Simulation summary

Formula & Symmetry & Method & Remark & Calculated largest Eg near the Fermi energy [eV] & Calculated ε(lowest unoccupied) − ε(highest occupied) [eV] & Largest atomic spin magnetic moment [μB] & observed \\
\hline
Ba2LaRuO6 & P-1 & HSE06 & not the ground state & 2.230 & 2.230 & 1.903 & ordered moment 1.96 μB (powder, for Ru, neutron diffraction) \\